First-principles data

According to r2SCAN+U, Ce3CCl5 (C2/c) has a local magnetic moment on C of -0.04 Bohr magnetons.
According to r2SCAN+U, Fe1 Ni3 O24 P6 Sn2 (#146) has a local magnetic moment on Fe of 3.94 Bohr magnetons.
At the r2SCAN+U level, Hg1 O8 Pu1 V2 (#12) shows a local magnetic moment on Pu of 3.55 Bohr magnetons.
At the DFT-r2SCAN level, Mg1 S8 V4 (#216) shows a local magnetic moment on V of 1.40 Bohr magnetons.
According to DFT-r2SCAN, Cu2 Fe1 Rh2 (#166) has a local magnetic moment on Fe of 3.27 Bohr magnetons, a local magnetic moment on Rh of 0.85 Bohr magnetons and a local magnetic moment on Cu of 0.07 Bohr magnetons.
According to r2SCAN+U, Cr1 F6 Li1 Mg1 (#163) has a local magnetic moment on Cr of 2.41 Bohr magnetons.
According to r2SCAN+U+rVV10, Cl8 Cs3 W1 (#36) has a local magnetic moment on W of 0.67 Bohr magnetons.
At the DFT-r2SCAN level, Al1 Au1 Mn1 Pd1 (#216) shows a local magnetic moment on Mn of 4.11 Bohr magnetons, a local magnetic moment on Pd of 0.11 Bohr magnetons, a local magnetic moment on Au of 0.06 Bohr magnetons and a local magnetic moment on Al of -0.04 Bohr magnetons.
At the DFT-r2SCAN level, CaPaV2O8 (I-4m2) shows a local magnetic moment on Pa of 0.25 Bohr magnetons.
At the DFT-r2SCAN level, Sc3Fe8Zn (R3m) shows a local magnetic moment on Zn of -0.14 Bohr magnetons.
According to DFT-r2SCAN, B1 Co4 Y1 (#191) has a local magnetic moment on B of -0.08 Bohr magnetons.
According to r2SCAN+U, Ba3Fe2ScO9 (P-3m1) has a local magnetic moment on Fe of 3.32 Bohr magnetons.
At the r2SCAN+U level, F8 Mo1 Rb3 (#36) shows a local magnetic moment on Mo of 0.57 Bohr magnetons.
At the r2SCAN+U level, F6 Ra2 V1 (#14) shows a local magnetic moment on V of 2.23 Bohr magnetons.
According to r2SCAN+U, MnNpO4 (Cmmm) has a local magnetic moment on Mn of 3.77 Bohr magnetons and a local magnetic moment on Np of 1.52 Bohr magnetons.
According to r2SCAN+rVV10, C₂₄H₃₂N₁₀NiO₁₀ (#2) has a local magnetic moment on Ni of 1.66 Bohr magnetons.
According to r2SCAN+rVV10, Cd1 Cs2 S8 U3 (#160) has a local magnetic moment on U of 1.92 Bohr magnetons.
According to r2SCAN+U+rVV10, Ag2 Br6 Cu1 Pb1 (#1) has a local magnetic moment on Cu of 0.34 Bohr magnetons.
According to r2SCAN+rVV10, Cl10 Cs3 O1 Ta2 (#139) has a local magnetic moment on Ta of 0.18 Bohr magnetons and a local magnetic moment on O of -0.05 Bohr magnetons.
According to r2SCAN+U, Ga1 Mn1 O6 Rh1 (#102) has a local magnetic moment on Mn of 2.60 Bohr magnetons and a local magnetic moment on Rh of -0.80 Bohr magnetons.
At the r2SCAN+U level, Cs2LiCr3F12 (R-3m) shows a local magnetic moment on Cr of 2.37 Bohr magnetons.
At the r2SCAN+U+rVV10 level, Ce₂NiF₁₀·8H₂O (#14) shows a local magnetic moment on Ni of 1.74 Bohr magnetons.
According to r2SCAN+U, Mg30 Mn1 Nb1 O32 (#123) has a local magnetic moment on Mn of 4.20 Bohr magnetons and a local magnetic moment on Nb of -1.43 Bohr magnetons.
According to DFT-r2SCAN, PbTa3(PO4)6 (R3) has a local magnetic moment on Pb of 0.20 Bohr magnetons.
At the DFT-r2SCAN level, Mn3GeC (I4/mcm) shows a local magnetic moment on C of -0.10 Bohr magnetons.
According to DFT-r2SCAN, diyttrium carbide (Y₂C) (#227) has a local magnetic moment on Y of 0.04 Bohr magnetons.
At the DFT-r2SCAN level, Rh2PdSn (Fm-3m) shows a local magnetic moment on Rh of 0.31 Bohr magnetons and a local magnetic moment on Pd of 0.15 Bohr magnetons.
At the DFT-r2SCAN level, La1 O6 Ru1 Sc1 (#149) shows a local magnetic moment on Ru of 1.13 Bohr magnetons and a local magnetic moment on O of 0.06 Bohr magnetons.
At the DFT-r2SCAN level, Mn2 Se4 V1 (#12) shows a local magnetic moment on Mn of 4.13 Bohr magnetons and a local magnetic moment on V of 2.15 Bohr magnetons.
At the DFT-r2SCAN level, LuU4O4S5 (I4/mmm) shows a local magnetic moment on O of -0.03 Bohr magnetons.
When FeGe (P6/mmm) is measured, the ordered moment is 1.7 μB (for Fe, roughly). According to DFT-r2SCAN, iron germanide (FeGe) (#62) has a local magnetic moment on Fe of 2.28 Bohr magnetons and a local magnetic moment on Ge of -0.11 Bohr magnetons.
At the r2SCAN+U level, Fe1 In1 Np1 O6 (#102) shows a local magnetic moment on Fe of 4.01 Bohr magnetons and a local magnetic moment on Np of 1.13 Bohr magnetons.